Calculated properties

Task: estimate the r2SCAN+rVV10 result for niobium disulphide (P6̄m2).
Answer: maximum on-site magnetic moment 0.43 μB, μ_0M_s 0.15 T, modulus of the electron spin polarization P(EF) 68 % and energy gain of the FM state over the most stable alternative spin configuration 3 meV per magnetic atom

Task: estimate the PBE result for the Co-In compound CoIn₂ (Fddd).
Answer: maximum on-site magnetic moment 0.50 μB, μ_0M_s 0.00 T, modulus of the electron spin polarization P(EF) 0.0 % and energy gain of the FM state over the most stable alternative spin configuration -1 meV per magnetic atom

Q: What does r2SCAN give for hausmannite (trimanganese tetroxide)?
A: The maximum on-site magnetic moment is 3.89 μB and the μ_0M_s is 0.00 T.
In experiments on it, the ordered moment is 4.65 μB (for Mn, the largest, on the Mn²⁺ site, at 4.2 K, by neutron diffraction) and the saturation magnetisation is 0.274 T (body-centred tetragonal, 0 K).

Task: estimate the r2SCAN result for Eu2RuN2H2 (I4/mmm).
Answer: maximum on-site magnetic moment 6.30 μB, μ_0M_s 1.58 T and modulus of the electron spin polarization P(EF) 75 %